Simulation summary

1. Bi2S3, 2D slab: DFT (PBEsol) computed E_g 1.00 eV
2. Fe3PtNi8 (space group Pmmm), under biaxial strain of -1.5% in the (100) plane: EAM (force field) cell volume per atom 11.1 Å^3/atom
3. TiNb3Cu6Al2 (space group P-3m1): PET-OMat-S (machine-learned potential) formation energy -0.03 eV/atom
4. TiO2 (space group P3221), +1.5% biaxial strain in the (0001) plane: GFN1-xTB (tight binding) CBM effective mass 2.00 m_0 [experiment: unstrained TiO2 (anatase, I41/amd): electron mass = 1 m_e (single crystal)]
5. LiFePO4 (space group Pnma): DFT (r2SCAN) (remark: not the ground state) net magnetic moment μ 0.57 Bohr magnetons per atom [experiment: saturation moment per atom = 0.6286 μB (orthorhombic olivine, single crystal, in a saturating field, 5 K, pulsed-field magnetization)]
6. AlBN2 (space group Amm2), at 2 GPa: PBE+D3(BJ) cell volume per atom 10.2 Å^3/atom
7. GaAs, under biaxial strain of +1.5% in the (110) plane: DFT (PBE) (remark: without LO-TO splitting) highest Γ-point phonon frequency 247 cm-1 [experiment: unstrained GaAs (F-43m): highest zone-centre phonon = 267.5 cm⁻¹ (zone-centre TO phonon)]
8. BaAlSiH (space group P3m1), -0.5% biaxial strain in the (0001) plane: LDA (VWN) computed E_g 0.65 eV